First-principles data

MACE-MPA-0 (machine-learned potential) gives Ge2Si in I-4m2 a V/N of 22 A^3/atom.
PBEsol gives Fe2PtNi in Pmmm a V/N of 12 A^3/atom.
r2SCAN gives TiNb2CN2 in P3m1 a V/N of 11 A^3/atom.
PET-MAD-S 1.6 (machine-learned potential) gives ordered NiS0.5Se0.5 in P-6m2 a V/N of 14 A^3/atom.
PET-OMat-S (machine-learned potential) gives InGaAsSb in P222_1 a V/N of 30 A^3/atom.
PBEsol predicts that RhPt in R-3m has a V/N of 14 A^3/atom.
PET-OMat-S (machine-learned potential) predicts that TiNbCo4 in Pmma (+0.8% biaxial strain in the (010) plane) has a V/N of 13 A^3/atom.
When ZrO2 (Fm-3m) at ambient pressure is measured, the volume is 11.34 Å³/atom (diffraction). MACE-MPA-0+D3(BJ) (machine-learned potential) predicts that c-ZrO2 (at 6 GPa) has a V/N of 11 A^3/atom.